How well do first-principles methods describe RbZn4P3 (P4/mmm)?

Volume: expt.: 20.74 Å³/atom (200 K, diffraction) | calculated: LAK 21.27 Å³/atom; DFT (PBE) 21.24 Å³/atom; hybrid DFT (HSE06) 21.1 Å³/atom; r2SCANh 20.65 Å³/atom; DFT (r2SCAN) 20.62 Å³/atom; r2SCAN+rVV10 20.2 Å³/atom